Calculated properties

In3GaSe4 (Cm), sheet, 1 layer by HSE06@PBE (remark: doubtful) -> electron affinity (EA) 4.03 eV
Ba₂ZrTiO₆ (Fm3̄m, No. 225) by PBEsol+U -> computed energy band gap 2.61 eV; vs experimental value: Ba2ZrTiO6 (alloy, Pm-3m): band gap = 3.3 eV (diffuse reflectance)
CsKMnH₆ (F4̄3m, No. 216), (110) face, t_film = 12.0 Å by PBEsol -> γ_surf 0.14 J/m2
2H delafossite copper gallium oxide, (112̄0) face, t_film = 4.5 Å by PBE -> electron affinity (EA) 4.19 eV
HfZrTi₂O₈ (Pm, No. 6) by LDA -> computed energy band gap 2.74 eV
WSeTe (P63mc), sheet, 4 layers by PBE+D3(BJ) (remark: doubtful) -> vacuum work function 3.11 eV
CoNiGeSi (P2₁/m, No. 11), (001) face, t_film = 11.9 Å by optB88-vdW -> vacuum work function 4.45 eV
MgSn₅O₆ (Pmm2, No. 25), atomically thin sheet, 1L nanosheet by r2SCAN+rVV10 (remark: doubtful) -> electron affinity (EA) 2.76 eV
Al₃AsP₂O₁₂ (C2, No. 5) by PBE -> formation energy per atom -2.44 eV atom⁻¹
Ga₃Al₂Sb₅ (I4̄m2, No. 119), (100) face, t_film = 4.4 Å by PBE -> average nearest-neighbour interatomic distance 2.645 Å, film thickness (nucleus to nucleus) 2.853 Å, shortest interatomic distance 2.641 Å
Na₂SnBi₅ (I4/mmm, No. 139) by WC (remark: doubtful: the cell and its end members may not have kept one structure) -> mixing enthalpy with respect to Pm3̄m NaSn₃ and Pm3̄m NaBi₃ 1.050 meV per atom
ZrTiO4 (P21/m) by PBEsol -> low-frequency dielectric constant 27.9; vs experimental value: ZrTiO4 (Pbcn): static permittivity = 42
tetragonal lead titanate, Cl on the O site (Cl_O) (next to 1 Ti), 8.33% Cl doping by PBEsol+U -> net spin magnetisation per cell 1 μ_B, largest on-site spin moment 0.599 μ_B
Ta₂NbC₃ (Immm, No. 71), (001) face, t_film = 19.0 Å by RPBE (remark: doubtful: it includes the strain energy of another functional's geometry) -> γ_surf 3.22 J/m2
Al₃InP₂O₁₀ (P1, No. 1) by r²SCAN -> avg. distance from Al to its 5 NNs 1.916 Å
HfTi₂VO₈ (Pm, No. 6) by MACE-MPA-0 (machine-learned potential) -> Voigt–Reuss–Hill shear modulus 23.09 GPa, aggregate Young's modulus Y (VRH) 64.48 GPa, polycrystalline Poisson's ratio ν (Hill average) 0.396, polycrystalline longitudinal sound velocity 6.219 km s⁻¹, v_t (polycrystal) 2.578 km s⁻¹, Θ_D (elastic) 331.1 K
GaAl (Aem2, No. 39), (100) face, t_film = 18.3 Å by LDA (remark: doubtful) -> density of states within about 0.2 eV of the Fermi energy 0.202 states/eV per atom
TaNb₃N₄ (P6̄m2, No. 187) by PBEsol -> density of states within about 0.4 eV of the Fermi energy 0.199 states/eV per atom
BiSbS3 (Cm) by HSE06@PBE -> computed minimum vertical band gap 1.191 eV
RbYCdAs₂ (Cmc2₁, No. 36) by PBEsol -> computed energy band gap 0.79 eV
GST124 (GeSb₂Te₄) (R3m, No. 160), Mg on the Sb site (Mg_Sb) (site 2 of 2), substituted fraction x = 1/8 by rev-vdW-DF2 -> substitution energy E_sub -1.46 eV
iron palladium (FePd) (R3̄m, No. 166), (112̄0) face, t_film = 5.3 Å by LDA -> density of states within about 0.2 eV of the Fermi energy 0.865 states/eV per atom, spin polarization ratio near the Fermi energy -70.64 %, largest on-site spin moment 3.113 μ_B
ZrTi₃Si₄ (Pm, No. 6), neutral vacant Si site (Va_Si) (site 2 of 4), pure-element reservoirs, 32-atom supercell by r²SCAN (remark: doubtful: it includes the strain energy of another functional's geometry) -> defect formation energy 2.73 eV
MgSn₃O₄ (I4mm, No. 107), atomically thin sheet, 2 monolayers by MACE-MPA-0+D3(BJ) (machine-learned potential) -> cleavage energy 0.57 J/m2